Calculations on monoclinic ordered CuGa0.5Al0.5O2 in P2/c with HSE06 hybrid DFT yield a theoretical band gap of 2.95 eV. In the lab, CuGa0.5Al0.5O2 (alloy, R-3m) shows a band gap of 2.84 eV (optical absorption).